- Ru-Pt-Ni-Al compound Ru2PtNiAl4 (P4mm): r2SCAN C33 363.9 GPa, C44 109.1 GPa, Poisson's ratio from the Hill-averaged bulk and shear moduli 0.282, longitudinal wave velocity of the polycrystalline aggregate 6.188 km s⁻¹, transverse wave speed cT in a polycrystalline solid 3.409 km s⁻¹, Debye temperature from elastic constants 479.0 K
- barium scandium tin fluoride BaScSnF (P4/nmm): PBEsol C33 42.71 GPa, C44 23.99 GPa, Poisson's ratio from the Hill-averaged bulk and shear moduli 0.281, longitudinal wave velocity of the polycrystalline aggregate 3.687 km s⁻¹, transverse wave speed cT in a polycrystalline solid 2.035 km s⁻¹, Debye temperature from elastic constants 225.8 K
- zirconium vanadium indium carbide Zr3VIn2C2 (P3m1): PBEsol C33 241.1 GPa, C44 85.70 GPa, Poisson's ratio from the Hill-averaged bulk and shear moduli 0.223, longitudinal wave velocity of the polycrystalline aggregate 5.927 km s⁻¹, transverse wave speed cT in a polycrystalline solid 3.538 km s⁻¹, Debye temperature from elastic constants 456.2 K
- COSe (R3m), on the lattice of COS: vdW-DF3-opt1 C33 73.52 GPa, C44 4.88 GPa, Poisson's ratio from the Hill-averaged bulk and shear moduli 0.284
- Zr2MoGe2 (P4/mbm), on the lattice of Ti2MoGe2: HSE06 C33 420.4 GPa, C44 208.4 GPa, Poisson's ratio from the Hill-averaged bulk and shear moduli 0.269, longitudinal wave velocity of the polycrystalline aggregate 7.365 km s⁻¹, transverse wave speed cT in a polycrystalline solid 4.139 km s⁻¹, Debye temperature from elastic constants 551.5 K
- Nb-Au compound Nb4Au3 (P6/mmm): PBEsol C33 362.2 GPa, C44 79.12 GPa, Poisson's ratio from the Hill-averaged bulk and shear moduli 0.335, longitudinal wave velocity of the polycrystalline aggregate 4.787 km s⁻¹, transverse wave speed cT in a polycrystalline solid 2.383 km s⁻¹, Debye temperature from elastic constants 307.0 K
- CuGaSiTe4 (I-4): PBEsol+D3(BJ) C33 61.02 GPa, C44 34.78 GPa, Poisson's ratio from the Hill-averaged bulk and shear moduli 0.281, longitudinal wave velocity of the polycrystalline aggregate 3.642 km s⁻¹, transverse wave speed cT in a polycrystalline solid 2.009 km s⁻¹, Debye temperature from elastic constants 220.5 K
- bismuth silver selenide BiAgSe2 (P-42_1m): PBEsol C33 51.50 GPa, C44 15.26 GPa, Poisson's ratio from the Hill-averaged bulk and shear moduli 0.356, longitudinal wave velocity of the polycrystalline aggregate 3.115 km s⁻¹, transverse wave speed cT in a polycrystalline solid 1.472 km s⁻¹, Debye temperature from elastic constants 166.6 K [expt.: BiAgSe2 (alloy, Fm-3m): longitudinal speed of sound 2.889 km/s (ultrasonic measurement), transverse speed of sound 1.459 km/s (ultrasonic measurement)]
- Ca-Au-Ga compound Ca2Au3Ga (R-3m), lattice fixed to that of Ca2Pd3Ga: PBEsol C33 212.9 GPa, C44 44.53 GPa, Poisson's ratio from the Hill-averaged bulk and shear moduli 0.354, longitudinal wave velocity of the polycrystalline aggregate 4.177 km s⁻¹, transverse wave speed cT in a polycrystalline solid 1.984 km s⁻¹, Debye temperature from elastic constants 252.1 K
- Ta2W3Ti2 (R-3m): r2SCAN C33 312.0 GPa, C44 59.37 GPa, Poisson's ratio from the Hill-averaged bulk and shear moduli 0.357, longitudinal wave velocity of the polycrystalline aggregate 4.581 km s⁻¹, transverse wave speed cT in a polycrystalline solid 2.159 km s⁻¹, Debye temperature from elastic constants 284.1 K
- β-Bi2O3: PBEsol C33 85.64 GPa, C44 31.64 GPa, Poisson's ratio from the Hill-averaged bulk and shear moduli 0.120, longitudinal wave velocity of the polycrystalline aggregate 2.720 km s⁻¹, transverse wave speed cT in a polycrystalline solid 1.788 km s⁻¹, Debye temperature from elastic constants 227.8 K [expt.: Bi2O3 (α, P21/c): Debye temperature 316 K]
- Se2SiTa (P6_3/mmc): PBEsol C33 211.5 GPa, C44 12.99 GPa, Poisson's ratio from the Hill-averaged bulk and shear moduli 0.301, longitudinal wave velocity of the polycrystalline aggregate 4.031 km s⁻¹, transverse wave speed cT in a polycrystalline solid 2.150 km s⁻¹, Debye temperature from elastic constants 261.1 K
- CGeY2 (P6_3/mmc): PBEsol C33 182.0 GPa, C44 58.09 GPa, Poisson's ratio from the Hill-averaged bulk and shear moduli 0.232, longitudinal wave velocity of the polycrystalline aggregate 5.577 km s⁻¹, transverse wave speed cT in a polycrystalline solid 3.295 km s⁻¹, Debye temperature from elastic constants 398.5 K
- magnesium tantalum sulfide Mg2TaS3 (P-3m1): PBEsol C33 161.6 GPa, C44 76.40 GPa, Poisson's ratio from the Hill-averaged bulk and shear moduli 0.275, longitudinal wave velocity of the polycrystalline aggregate 5.759 km s⁻¹, transverse wave speed cT in a polycrystalline solid 3.206 km s⁻¹, Debye temperature from elastic constants 419.1 K
- titanium carbide Ti3C2 (P-3m1): r2SCAN C33 260.4 GPa, C44 27.89 GPa, Poisson's ratio from the Hill-averaged bulk and shear moduli 0.334, longitudinal wave velocity of the polycrystalline aggregate 7.294 km s⁻¹, transverse wave speed cT in a polycrystalline solid 3.639 km s⁻¹, Debye temperature from elastic constants 530.0 K
- GeHgO6Te (P312): r2SCAN C33 141.7 GPa, C44 18.24 GPa, Poisson's ratio from the Hill-averaged bulk and shear moduli 0.362, longitudinal wave velocity of the polycrystalline aggregate 5.038 km s⁻¹, transverse wave speed cT in a polycrystalline solid 2.341 km s⁻¹, Debye temperature from elastic constants 338.8 K